1. LiCr2AlSi2 (space group P4mm): DFT (r2SCAN) volume 14.9 Å³/atom
2. CoZnPF (space group P2_1/c): r2SCAN+rVV10 volume 11.9 Å³/atom
3. BaGa4C5 (space group Pm): r2SCAN+rVV10 volume 15.8 Å³/atom
4. CuPt-type GaSb0.5As0.5: r2SCAN+rVV10 volume 25.5 Å³/atom
5. SrCaWO5 (space group P2_12_12_1): DFT (r2SCAN) volume 14.3 Å³/atom
6. Ga2TaTe5 (space group P21/m): r2SCAN+rVV10 volume 30.5 Å³/atom
7. Mn4Rh2IrPt (space group I4/mmm): DFT (r2SCAN) volume 13.9 Å³/atom
8. Fe3Co4In (space group Im-3m): DFT (PBEsol) volume 11.9 Å³/atom
9. SrPt (space group Cmcm): DFT (r2SCAN) volume 26.4 Å³/atom
10. CuSi3 (space group R-3m): DFT (r2SCAN) volume 18.0 Å³/atom
11. YPt2P2 (space group I4/mmm), treated as non-magnetic: r2SCAN+rVV10 volume 16.7 Å³/atom
12. Fe2MoO6 (space group Cmc2_1): r2SCAN+U volume 14.8 Å³/atom
13. NiGeRuO5 (space group Pnma): r2SCAN+U volume 11.7 Å³/atom
14. MoPO4·H2O (space group C2/c): DFT (r2SCAN) volume 10.2 Å³/atom
15. TiGeO2 (space group Pmm2): r2SCAN+U volume 14.3 Å³/atom
16. NaLiAlGe (space group P-3m1): DFT (r2SCAN) volume 19.3 Å³/atom
17. CaSc2Ni (space group Pmc21): DFT (r2SCAN) volume 24.9 Å³/atom
18. GeSbBr8 (space group P-1): r2SCAN+rVV10 volume 34.9 Å³/atom
19. Ag2BiGeO5 (space group P4/nmm): r2SCAN+rVV10 volume 14.6 Å³/atom
20. As2Te3 (space group P3_1): r2SCAN+rVV10 volume 30.6 Å³/atom; vs measured: As2Te3 (C2/m): volume 28.45 Å³/atom (diffraction)
21. Fe3Si4O12 (space group P1): r2SCAN+U+rVV10 volume 11.9 Å³/atom
22. FeO2 (space group P42/mnm): r2SCAN+U volume 10.1 Å³/atom; vs measured: FeO2 (P1): volume 14.21 Å³/atom (diffraction)
23. BeSi2O5 (space group Pmmn): hybrid DFT (HSE06) volume 8.0 Å³/atom
24. Zr2IrSn (space group P4/mmm): DFT (r2SCAN) volume 19.8 Å³/atom